DFT results

## GaZnAuSr (R3m)
BEEF-vdW results
D(E) averaged from about 0.2 eV below to about 0.2 eV above EF: 0.548 states/eV per atom
average Fermi velocity: 5.555 10⁵ m/s

## LiTiNO (Pmmn)
HSE06 hybrid DFT results
theoretical band gap Eg: 2.16 eV

## AgCsBr2 (R-3m)
DFT (PBEsol) results
average volume per atom: 31.8 A^3/atom
measured: AgCsBr2 (Cmcm): volume 33.86 Å³/atom (diffraction)

## LaBa2S3 (P-3m1)
DFT (PBEsol) results
average volume per atom: 28.7 A^3/atom

## Si4Ge3Sn (Cm), (001)-plane biaxial strain: -2%
HSE06 hybrid DFT results
average volume per atom: 22.8 A^3/atom

## Ag3AuSe2 (R-3m)
DFT-LDA results
remark: doubtful: it includes the strain energy of another functional's geometry
formation energy per atom: 0.26 eV/atom
measured: Ag3AuSe2 (I4132): formation enthalpy -77 kJ/mol (at 298 K, by galvanic cell measurements)

## Al4Co6TiZr (I4/mmm)
r2SCAN meta-GGA results
magnetic moment per atom: 0.25 Bohr magnetons per atom

## ReB (Pnma)
HSE06 hybrid DFT results
minimum optical phonon frequency ω_min at the Γ point (imaginary modes negative): 91.79 1/cm

## PtSnHfSeS5 (P1)
r2SCAN+rVV10 results
density ρ: 5.950 g cm⁻³
average nearest-neighbour interatomic distance: 2.445 Å
a-axis lattice constant: 6.037 Å
lattice constant b: 6.200 Å
cell parameter along the c axis: 6.241 Å
mean nearest-neighbour (NN) distance of sulfur for a coordination number of 3: 2.512 Å

## GaIn3S2Se4 (Cm)
r2SCAN meta-GGA results
mean nearest-neighbour (NN) distance of indium for a coordination number of 4: 2.585 Å
mean nearest-neighbour (NN) distance of gallium for a coordination number of 4: 2.399 Å

## Al4NAs2Bi (I-4)
r2SCAN meta-GGA results
remark: without LO-TO splitting
highest phonon wavenumber at q = 0 (without LO–TO splitting): 548 1/cm

## WRbCs2Br6 (Fm-3m)
PET-MAD-S 1.6 (machine-learned potential) results
remark: without LO-TO splitting
highest phonon wavenumber at q = 0 (without LO–TO splitting): 209 1/cm

## PtLaTe (P-6m2)
r2SCAN+rVV10 results
average volume per atom: 25.2 A^3/atom

## Bi2Au3K2Cs (R-3m)
r2SCAN meta-GGA results
average volume per atom: 33.2 A^3/atom

## KLi2NaI4 (I-42m)
DFT (PBEsol) results
formation energy per atom: -1.38 eV/atom

## NbTaRb2S6 (Imm2)
HISS+SOC results
remark: doubtful
CBM effective mass: 0.85 m_e